| Compound | Space group | System | observed | Method | Result |
|---|---|---|---|---|---|
| diniobium carbide (Nb<sub>2</sub>C) | No. 164 | under biaxial strain of +2.4% in the (0001) plane, other dimensions fixed | - | DFT (PBEsol) | density of electronic states g(E) within roughly 0.2 eV on either side of the Fermi level 0.516 states/eV per atom; energy relative to the unstrained structure 26.46 meV/atom; mean biaxial stress (tension positive) 12.33 GPa |
| BaPbZr<sub>2</sub>O<sub>6</sub> | No. 65 | - | - | DFT (PBE) | energy difference ΔE with respect to the Amm2 phase 11.70 meV/atom |
| TaNbVN<sub>3</sub> | No. 156 | - | - | PET-OMat-S (machine-learned potential) | C<sub>44</sub> 182.7 GPa; Poisson's ratio (Hill) 0.228; longitudinal sound speed in the polycrystalline material 7.814 km/s; transverse elastic wave velocity in the polycrystal 4.640 km/s; Θ<sub>D</sub> (elastic) 703.5 K |
| sodium manganese dioxide (NaMnO<sub>2</sub>) | No. 2 | biaxial ε<sub>∥</sub> = -2.4%, (001) plane | unstrained NaMnO2 (C2/m): volume = 10.70 Å³/atom (diffraction) | PET-OMat-S (machine-learned potential) | cell volume per atom 10.9 A^3/atom |
| Sc<sub>5</sub>AlN<sub>6</sub> | No. 12 | +2.25% [100] uniaxial strain | - | DFT (r2SCAN) | energy relative to the unstrained structure 6.787 meV/atom; uniaxial stress (+ tensile, − compressive) 9.053 GPa |
| CaCo<sub>2</sub>Ge<sub>2</sub> | No. 139 | - | - | MACE-MPA-0 (machine-learned potential) | formation enthalpy -0.47 eV atom⁻¹ |
| Mg<sub>2</sub>LaTaO<sub>6</sub> | No. 12 | - | - | DFT (PBEsol) | CBM effective mass 0.56 m_0 |
| lead manganite (PbMnO<sub>3</sub>) | No. 194 | - | - | PET-OMat-S (machine-learned potential) | cell volume per atom 13.3 A^3/atom |
| Pb<sub>2</sub>HfTiO<sub>6</sub> | No. 123 | - | - | DFT (PBE) | unit cell dimension a 5.727 Å; lattice parameter c 4.086 Å; volumetric mass density 9.128 g/cm3; mean nearest-neighbour distance 2.170 Å |
| Al2AsP | R3m | - | - | DFT (PBEsol) | C<sub>13</sub> 42.16 GPa; C<sub>33</sub> 153.3 GPa; C<sub>44</sub> 37.41 GPa |
| Y2AuCuSb4 | P-4m2 | +2% biaxial strain in the (001) plane | - | DFT (PBEsol) | cell volume per atom 23.0 A^3/atom |
| Sc<sub>2</sub>Ga<sub>2</sub>P<sub>2</sub>SbAs | No. 25 | - | - | DFT (PBE) | formation enthalpy -0.47 eV atom⁻¹ |